(100) Nb4CN2 surface (space group I4/mmm, #139), 11.1 Å thick | DFT (r2SCAN) | work function 3.31 eV
TaS2 (space group R-3m, #166), isolated sheet, thickness of 5 layers | PBE+D3(BJ) | work function 5.10 eV; vs measured: TaS2 (P63/mmc): work function 5.6 eV
NbC, slab model of the (001) surface, thickness ~9 Å, Hf replacing the outermost Nb atoms | DFT-PBEsol | work function 3.61 eV
(110) NbP surface (space group I41md, #109), 12.9 Å thick | DFT-PBE | work function 3.96 eV
(001) Li2Pt3B surface (space group P4332, #212), 5.1 Å thick | DFT-PBEsol | work function 4.44 eV
(11-20) Cs2GeCS surface (space group P-6m2, #187), 3.6 Å thick | DFT-PBEsol | work function 3.66 eV
ZrRuP (space group Pnma), (001) surface, 10.9 Å film | DFT-PBE | work function 2.95 eV
(11-20) CuNiSeTe surface (space group R3m, #160), 5.5 Å thick | BLYP | work function 3.95 eV
FeB-type MnB (space group Pnma), (001) surface, 4.1 Å film | DFT-PBE (remark: doubtful) | work function 4.71 eV
(110) NbWC2 surface (space group P4/mmm, #123), 6.6 Å thick | DFT-PBEsol | work function 4.09 eV
(010) AuSe surface (space group C2/m, #12), 5.6 Å thick | revPBE | work function 4.34 eV
(100) Li2Sn5 surface (space group P4/mbm, #127), 10.2 Å thick | RPBE+D3 | work function 3.72 eV
ZrTiSi2 (space group Pmc21), (010) surface, 5.1 Å film | DFT (LDA) | work function 4.15 eV
Al2Cu, slab model of the (100) surface, thickness ~13 Å, Ir replacing the outermost Cu atoms | DFT-PBEsol (remark: doubtful) | work function 4.46 eV
(110) NaCl-type SnSe surface, 10.6 Å thick | DFT-PBE | work function 3.85 eV; vs measured: SnSe (Pnma): work function 3.9 eV
(11-20) NaCrSe2 surface (space group R-3m, #166), 7.4 Å thick | DFT-PBEsol | work function 4.10 eV
(11-20) MoRu surface (space group P-6m2, #187), 6.9 Å thick | DFT (r2SCAN) | work function 4.13 eV
(100) Hf3Ge2 surface (space group P4/mbm, #127), 3.5 Å thick | DFT-PBEsol | work function 3.96 eV
Si2CGe (space group R3m), (11-20) surface, 6.7 Å film | DFT-PBEsol | work function 4.55 eV
MnCo (space group Pm-3m), (110) surface, 6.0 Å film | optB86b-vdW | work function 4.92 eV
SnMoSSe3 (space group Cm, #8), isolated sheet, thickness of 2 layers | PBE+D3(BJ) | work function 5.34 eV
(001) FeSi-type OsSi surface (space group P213, #198), 7.2 Å thick | DFT-PBE | work function 4.86 eV
TiNbMo2 (space group Imm2), (010) surface, 8.9 Å film | DFT-PBEsol | work function 4.16 eV
PtSSe, N substituting for S in a sheet, 1 in 12 | DFT-PBEsol (remark: doubtful) | work function 5.64 eV
Mg2PtSi, slab model of the (10-10) surface, thickness: approx. 7 Å, indexing: ordered cell | DFT-PBEsol | work function 3.71 eV
C, substitutional B atom in a sheet, 1/32 substitution | DFT-PBE | work function 5.14 eV
(100) TaAs surface (space group I41md, #109), 6.9 Å thick | DFT-PBEsol | work function 4.86 eV
B20 RhGe (space group P213), (001) surface, 4.9 Å film | DFT-PBEsol | work function 4.56 eV
FeSe, slab model of the (10-10) surface, slab thickness of about 10 Å | DFT-PBEsol | work function 4.96 eV
MoGe (space group P6/mmm), (10-10) surface, 10.9 Å film | DFT-PBE | work function 4.25 eV
NiCu2 (space group Immm), (100) surface, 5.0 Å film | DFT (r2SCAN) | work function 4.51 eV
YIn3, slab model of the (111) surface, thickness ~11 Å, Pd replacing the outermost In atoms | DFT-PBEsol | work function 3.42 eV